According to HSE06, a neutral Te interstitial in HgZn4S3Te2 (Cm) (30-atom cell) has a calculated largest spacing between adjacent energy levels near the Fermi level of 1.637 eV and a calculated E_gap (HOMO-LUMO) of 1.637 eV.
At the TASK level, LaInPo₂ (#38) shows a calculated largest spacing between adjacent energy levels near the Fermi level of 0.622 eV and a calculated E_gap (HOMO-LUMO) of 0.622 eV.
According to HSE06, SrAl₂Se₄ (#66) has a calculated largest spacing between adjacent energy levels near the Fermi level of 4.070 eV and a calculated E_gap (HOMO-LUMO) of 4.070 eV.
At the HSE06 level, Si at the In position (Si_In) (site 3 of 6) in a sheet of In₆Ga₂TeSe₇ (1 out of 12) shows a calculated largest spacing between adjacent energy levels near the Fermi level of 1.914 eV and a calculated E_gap (HOMO-LUMO) of 0.000 eV.
At the HSE06 level, Bi at the P position (Bi_P) in ZnSiPAs (#24) (1 out of 8) shows a calculated largest spacing between adjacent energy levels near the Fermi level of 1.623 eV and a calculated E_gap (HOMO-LUMO) of 1.623 eV.
According to PBEsol, a neutral Ga vacancy in GaAl2N3 (P4/nmm) (48-atom cell) has a calculated largest spacing between adjacent energy levels near the Fermi level of 2.040 eV and a calculated E_gap (HOMO-LUMO) of 0.000 eV. Experiment gives GaAl2N3 (alloy, P63mc) a band gap of 4.87 eV (film, optical transmittance and reflectance).
According to RS-DDH, Te at the S position (Te_S) (site 1 of 4) in K₄PdP₂S₈ (#2) (dopant: Te, 6.25%) has a calculated largest spacing between adjacent energy levels near the Fermi level of 3.324 eV and a calculated E_gap (HOMO-LUMO) of 3.324 eV.
According to DD-r²SCANH, a neutral H-site vacancy (V_H) in Cs₃H₂Br (#164) (24-atom simulation cell) has a calculated largest spacing between adjacent energy levels near the Fermi level of 2.826 eV, a calculated E_gap (HOMO-LUMO) of 2.069 eV, a total spin moment m_s of the cell of 1 μ_B and a largest atomic spin magnetic moment of 0.016 μ_B.
At the HSE06 level, a neutral Sb-site vacancy (V_Sb) in Sn₂Sb₂Se₅ (#164) (36-atom simulation cell) shows a calculated largest spacing between adjacent energy levels near the Fermi level of 0.379 eV and a calculated E_gap (HOMO-LUMO) of 0.000 eV.
At the r²SCAN level, Mg substituting for Na in NaAgF4 (Fmmm) (1 in 4) shows a calculated largest spacing between adjacent energy levels near the Fermi level of 4.004 eV and a calculated E_gap (HOMO-LUMO) of 0.000 eV.
According to HSE06, Br at the I position (Br_I) (3-fold site) in RbBeI₃ (#12) (1 out of 18) has a calculated largest spacing between adjacent energy levels near the Fermi level of 4.907 eV and a calculated E_gap (HOMO-LUMO) of 4.907 eV.
According to HSE12, a neutral Se-on-Te antisite (next to 4 Cd) in Cd5HgSe4Te2 (Cm) (36-atom cell) has a calculated largest spacing between adjacent energy levels near the Fermi level of 1.371 eV and a calculated E_gap (HOMO-LUMO) of 1.371 eV.
At the r²SCAN level, Ag at the Sn position (Ag_Sn) in TlSnGaF₆ (#143) (1 out of 6) shows a calculated largest spacing between adjacent energy levels near the Fermi level of 2.624 eV and a calculated E_gap (HOMO-LUMO) of 1.227 eV.
At the HSE06 level, Ba₅P₄ (#64) shows a calculated largest spacing between adjacent energy levels near the Fermi level of 1.596 eV and a calculated E_gap (HOMO-LUMO) of 1.596 eV.
At the HSE06 level, a neutral N-site vacancy (V_N) (site 4 of 6) in Sc₃AlN₄ (#10) (32-atom simulation cell) (remark: doubtful) shows a calculated largest spacing between adjacent energy levels near the Fermi level of 0.475 eV.
According to HSE06, B4P2AsSb (R3m) has a calculated largest spacing between adjacent energy levels near the Fermi level of 0.932 eV and a calculated E_gap (HOMO-LUMO) of 0.932 eV.